Computed values

We ran MACE-MPA-0 (machine-learned potential) on ReMn2Ga (Fm-3m) and found that its V/N is 13.1 Å^3/atom.
We ran r2SCAN+rVV10 on AgPbOBr (P4/nmm) (external pressure of 2 GPa) and found that its theoretical VBM–CBM gap is 0.81 eV.
We ran PBEsol on HfZr₅GaSb₂ (Amm2) and found that its density of states within about 0.2 eV of the Fermi energy is 0.344 states/eV per atom.
We ran r²SCAN on Y₄RuNi₃ (I4/mmm) (I4/mmm ordering, 50% unlike pairs) and found that its D_calc is 6.826 g/cm3, its mean nearest-neighbour distance is 2.915 Å, its lattice parameter along the a axis is 4.771 Å and its unit-cell parameter c is 27.05 Å.
We ran PBEsol+DMFT on Mn₃Ge (Pm-3m) and found that its largest persistent d-electron local moment in the paramagnet is 1.921 Bohr magnetons and its maximum equal-time d-shell moment is 2.611 Bohr magnetons.
We ran HSE06 on InGa₃N₃Sb (Cm) and found that its formation energy per atom is -0.03 eV atom⁻¹.
When CdBi2S4 (R-3m) is calculated with r2SCAN+rVV10, the mh* (harmonic average over directions) is 1.411 m₀.
In the lab, HfSi (Pnma) shows a volume of 16.97 Å³/atom (diffraction). We ran LDA on HfSi (hafnium monosilicide) (Fm-3m) and found that its V/N is 18.2 Å^3/atom.
When SrCaSiO4 (Cmcm) is calculated with rigid-ion Morse (force field) (remark: doubtful: it relaxed to a cell whose proportions differ from the given one's by over 8%), the bulk modulus K is 148 GPa.
We ran PBEsol on MnFe₄Pd₂Ni (P4/mmm) (-1.2% [100] uniaxial strain) and found that its magnetic moment is 1.89 μB per atom.
When PbMgSe2 (Cm) is calculated with SCAN (remark: doubtful: it includes the strain energy of another functional's geometry), the ΔE vs. C2/m order is -10.09 meV/atom.
When LiGaS₂ (lithium gallium sulfide) (I-42d) is calculated with PET-OMat-S+D3(BJ) (machine-learned potential), the elastic stiffness c44 is 36.31 GPa, the VRH Poisson's ratio is 0.294, the polycrystalline P-wave velocity is 5.194 km s⁻¹, the shear sound speed (polycrystalline) is 2.804 km s⁻¹ and the Debye temperature from elastic constants is 346.3 K.